{"compound": "C4H4I2HgN2", "space_group": "No. 15", "method": "HSE06+D3(BJ)", "volume [Å³/atom]": 16.5}
{"compound": "GaAl5As6", "space_group": "No. 25", "method": "DFT-PBEsol", "volume [Å³/atom]": 22.9}
{"compound": "Mo2ZnC", "space_group": "No. 166", "method": "DFT (r2SCAN)", "energy of formation [eV/atom]": 0.02}
{"compound": "CrAu5", "space_group": "C2/m", "system": "-1% uniaxial strain along [001]", "method": "PET-OMat-S (machine-learned potential)", "volume [Å³/atom]": 17.3}
{"compound": "CaCuO2", "space_group": "No. 65", "system": "at 16 gigapascals", "method": "PBEsol+DMFT", "calculated band gap [eV]": 1.11, "observed": "CaCuO2 (P4/mmm) at ambient pressure: band gap 1.5 eV"}
{"compound": "C18H10F6", "space_group": "No. 2", "system": "at 4 gigapascals", "method": "HSE06+D3", "volume [Å³/atom]": 8.6, "observed": "C18H10F6 (P-1) at ambient pressure: volume 10.45 Å³/atom (183 K, diffraction)"}
{"compound": "ZrNI (zirconium nitride iodide)", "system": "two-dimensional crystal, in the unit cell of UNI", "method": "hybrid DFT (HSE06)", "calculated band gap [eV]": 2.63}
{"compound": "TiMn2B4", "space_group": "No. 71", "method": "DFT-PBEsol", "volume [Å³/atom]": 8.3}
{"compound": "MoH3F3", "space_group": "R3m", "method": "HSE06+D3", "lattice constant a [Å]": 6.446, "lattice constant c [Å]": 4.835, "density [g/cm³]": 4.465, "mean distance to the nearest neighbour [Å]": 1.767, "shortest distance from F to its first shell of neighbours [Å]": 2.075, "longest distance from F to its first shell of neighbours [Å]": 2.302}
{"compound": "ScNi4Zn", "space_group": "No. 216", "method": "SevenNet-l3i5 (machine-learned potential)", "lowest optical phonon at the zone centre (negative if imaginary) [cm⁻¹]": 80.01}
{"compound": "AgCu2Cl4", "space_group": "No. 111", "method": "GFN1-xTB (tight binding)", "remark": "doubtful: the average over energy may be far from the value at the Fermi level itself, and can even change the other way", "density of states within about 0.2 eV of the Fermi level [states/eV per atom]": 2.558}
{"compound": "MgZn2Te3", "space_group": "No. 119", "method": "DFT-PBEsol", "energy of formation [eV/atom]": -0.53}
{"compound": "GeS2", "space_group": "P41212", "method": "mBJ", "calculated band gap [eV]": 2.77, "observed": "GeS2 (phase not stated): band gap 3.4 eV"}
{"compound": "Mg2IrZnO6", "space_group": "No. 146", "method": "MACE-MPA-0 (machine-learned potential)", "lowest optical phonon at the zone centre (negative if imaginary) [cm⁻¹]": 99.92}
{"compound": "YAlPAs", "space_group": "No. 8", "method": "DFT (r2SCAN)", "hole mass (harmonic mean over directions) [m_e]": 0.622, "median energy of the optical transitions [eV]": 3.652}
{"compound": "C8H8Br4", "space_group": "No. 14", "system": "at 0.5 gigapascals", "method": "HSE06+D3(BJ)", "remark": "without LO-TO splitting", "top optical phonon [cm-1]": 3158}
{"compound": "Ti3Cu2In3", "space_group": "P-62m", "system": "+0.8% biaxial strain in the (0001) plane", "method": "TM", "net moment [μB/atom]": 0.08}
{"compound": "CsScH2P2O8", "space_group": "No. 14", "system": "uniaxial [100] strain of +4.5%, laterally clamped", "method": "HSEsol+SOC", "mean electron mass [m_e]": 0.90}
{"compound": "BiInSb2Te6", "space_group": "No. 5", "system": "Imm2-type order, 42% pairs of dissimilar atoms", "method": "DFT (r2SCAN)", "remark": "doubtful: it includes the strain energy of another functional's geometry", "energy relative to the Imm2 order with 67% unlike pairs [meV/atom]": -2.423}
{"compound": "PtPd2In", "space_group": "No. 123", "method": "LAK", "volume [Å³/atom]": 17.2}
{"compound": "LiCdBN2", "space_group": "No. 119", "method": "PET-OMAD-S (machine-learned potential)", "volume [Å³/atom]": 14.6}
{"compound": "cubic iron(II,III) oxide", "system": "uniaxial [110] strain of +1%", "method": "MS-PBEl", "net moment [μB/atom]": 0.57, "observed": "unstrained Fe3O4 (magnetite, Fd-3m): saturation moment per atom 0.586 μB (0 K)"}
{"compound": "Ba2AgAu4Sb3", "space_group": "P-4m2", "method": "MVS", "density of states within about 0.2 eV of the Fermi level [states/eV per atom]": 0.254}
{"compound": "YScSb", "space_group": "No. 129", "method": "r2SCAN+rVV10", "remark": "doubtful: it includes the strain energy of another functional's geometry", "energy of formation [eV/atom]": -1.03}